First-principles data

1. Pb2AlBiO6 (Fm-3m): DFT (PBEsol) mean atomic volume 12.7 Å³/atom
2. RhAgCuAl (F-43m): SevenNet-0 (machine-learned potential) mean atomic volume 14.5 Å³/atom
3. Ga4PAs3 (P-43m): r2SCAN meta-GGA mean atomic volume 22.1 Å³/atom
4. rhombohedral indium sesquioxide: PET-MAD-S 1.6 (machine-learned potential) mean atomic volume 12.7 Å³/atom [experiment: volume 12.61 Å³/atom (diffraction)]
5. CdSnSeTe (Ima2): DFT-LDA mean atomic volume 26.4 Å³/atom
6. InGaTe2 (P3m1): PBE+D3(BJ) mean atomic volume 32.4 Å³/atom
7. Ga6AsSb5 (Cm), -1% biaxial strain in the (001) plane: r2SCAN meta-GGA mean atomic volume 27.4 Å³/atom
8. KSe3Cl (R3m): DFT (PBEsol) mean atomic volume 30.6 Å³/atom
9. NbMoCN (P3m1), +1.2% biaxial strain in the (0001) plane: AM05 mean atomic volume 10.7 Å³/atom
10. omega-phase titanium: r2SCAN meta-GGA mean atomic volume 17.0 Å³/atom [experiment: Ti (P63/mmc): volume 17.66 Å³/atom (diffraction)]
11. Pd6GeSi2 (P-6), at 6 GPa: DFT (PBEsol) mean atomic volume 13.8 Å³/atom
12. CsCl-type cesium auride (Pm-3m): r2SCAN meta-GGA mean atomic volume 39.2 Å³/atom [experiment: volume 38.60 Å³/atom (293 K, diffraction)]
13. CsTiBr3 (P63/mmc), +3% uniaxial strain along [1-100]: MACE-MPA-0 (machine-learned potential) mean atomic volume 34.7 Å³/atom [experiment: unstrained CsTiBr3 (P63/mmc): volume 32.27 Å³/atom (diffraction)]
14. Pb3ZnSSe3 (R3m): DFT (PBE) mean atomic volume 32.6 Å³/atom
15. ScGe2SbTe5 (P3m1): DFT-LDA mean atomic volume 27.8 Å³/atom
16. Ni2PAs (P-6m2), +2% biaxial strain in the (0001) plane: DFT (PBEsol) mean atomic volume 13.3 Å³/atom
17. PrZrFeGe4 (Cmcm): DFT (PBE) mean atomic volume 19.4 Å³/atom
18. KRbAl2Ge2O8 (P3): r2SCAN meta-GGA mean atomic volume 15.8 Å³/atom
19. PrBi2O4I (P4/mmm), +1% uniaxial strain along [100]: SevenNet-l3i5 (machine-learned potential) mean atomic volume 20.0 Å³/atom [experiment: unstrained PrBi2O4I (P4/mmm): volume 18.94 Å³/atom (diffraction)]
20. ZnSeO3 (Pbca): PET-OMat-S (machine-learned potential) mean atomic volume 14.3 Å³/atom [experiment: volume 13.40 Å³/atom (diffraction)]
21. In3Al2N5 (Imm2): r2SCAN meta-GGA mean atomic volume 13.3 Å³/atom
22. SnGeS2Te2 (Pm): PBE+D3(BJ) mean atomic volume 25.0 Å³/atom
23. In2TeS (R-3m): DFT (PBE) mean atomic volume 26.9 Å³/atom
24. Zn5S2SeTe2 (I-4m2): DFT-LDA mean atomic volume 22.2 Å³/atom
25. Zn2Ga2S5 (P-3m1): PET-OMat-S+D3(BJ) (machine-learned potential) mean atomic volume 17.5 Å³/atom
26. In2Ga3Sb5 (Imm2): r2SCAN meta-GGA mean atomic volume 31.3 Å³/atom
27. GeSi11 (P3m1): GFN1-xTB (tight binding) mean atomic volume 22.2 Å³/atom
28. Sb2O3 (diantimony trioxide) (P-3m1): r2SCAN meta-GGA mean atomic volume 14.1 Å³/atom [experiment: Sb2O3 (Fd-3m): volume 17.10 Å³/atom (diffraction)]
29. L12 Pd3Pt: EAM (force field) mean atomic volume 14.6 Å³/atom
30. GdRuAu2Cu8 (P63/mmc): PBE+U mean atomic volume 14.7 Å³/atom
31. V5Cu4Ga4 (I4/m): DFT (PBE) mean atomic volume 13.8 Å³/atom
32. LaIr3Si2 (P6/mmm), -2% biaxial strain in the (0001) plane: PET-MAD-S 1.6 (machine-learned potential) mean atomic volume 16.4 Å³/atom